First-principles data

ordered Ge0.25Si0.75O2 (C2, no. 5) | HSE06@PBE | calculated largest E_g near the Fermi energy: 6.727 eV | calculated energy gap between occupied and unoccupied states: 6.727 eV
BP (I-4m2, no. 119), neutral P vacancy (V_P), under +1.6% of biaxial strain in the (001) plane, 32-atom cell | LDA | calculated largest E_g near the Fermi energy: 0.893 eV | calculated energy gap between occupied and unoccupied states: 0.000 eV; vs measured: undoped BP (F-43m): band gap 2.0 eV (300 K)